First-principles data

formula & space group & theory & formation energy [eV/atom] & observed \\
\hline
Zn2Te3O8 & C2/c & r2SCANh & -1.27 & formation enthalpy -1722 kJ/mol, or -1.373 eV/atom (powder, 298.15 K, acid-solution calorimetry in 5 N HCl) \\
Zr2GaN & P63/mmc & r2SCAN & -1.27 & - \\
RuPSe & P21/c, #14 & r2SCAN & -0.54 & - \\
Ag2CdGeO4 & Pmn21 & r2SCAN & -1.04 & - \\
CuRhZr & Cmcm, #63 & PBEsol & -0.54 & - \\
IrHo3B7 & Cmcm, #63 & r2SCAN & -0.71 & - \\
InCdNa2 & F-43m, #216 & r2SCAN & -0.20 & - \\
Ni3Hf2 & I4/mmm, #139 & r2SCAN+rVV10 & -0.43 & - \\
NiAs-type manganese bismuth & - & r2SCAN & -0.04 & formation enthalpy -4.7 kcal/mol (298 K) \\
ordered Mg0.25Cd0.5Zn0.25S & I-4, #82 & r2SCAN+rVV10 & -1.04 & - \\
yttrium molybdate & Pba2, #32 & r2SCANh & -2.71 & - \\
Ba2AuIn5 & Cmcm & r2SCAN & -0.58 & - \\
Sr8Bi5Cl & I-4 & r2SCAN+rVV10 & -1.32 & - \\
Ga3SiCN3 & Pmn21, #31 & r2SCAN & -0.58 & - \\
Bi8Te3 & R-3m, #166 & rev-vdW-DF2 & -0.10 & - \\
Tb2SeS2 & Pnma, #62 & HSEsol & -2.32 & - \\